Ge5C3 in Cm, No. 8, (001) biaxial strain, ε = -1% by v2-sregTM => theoretical E_g 0.00 eV
Na2TeO3 in P321 by MACE-MPA-0 (machine-learned potential) (remark: without LO-TO splitting) => highest optical phonon frequency at Γ 722 cm⁻¹
Ti4Nb3MoN4 in I4mm, No. 107 by HSEsol => theoretical E_g 0.00 eV
Ti4PAsBiSb in P2/m, No. 10, ε_biax = +3% in the (001) plane, all other strains zero by DFT-LDA => electronic density of states near the Fermi level (within about 0.2 eV) 0.699 states/eV per atom
ScAuF6 in R-3, No. 148 by GGA-PBEsol (remark: doubtful) => crystallographic density D_x 4.895 g/cm^3, unit-cell parameter a 5.406 Å, c 14.31 Å
Au6TaNbS8 in P-4m2, No. 115 by r2SCAN-L => mean atomic volume 26.7 A^3/atom
ZnPS3 in R-3, No. 148 by DD-RSH-CAM => theoretical E_g 3.83 eV [lab value: ZnPS3 (C2/m): band gap 3.4 eV]
BaPdTe2O6 in C2/c, No. 15 by r²SCAN (remark: doubtful: two programs disagree under PBEsol) => unit-cell parameter a 8.518 Å, c 16.16 Å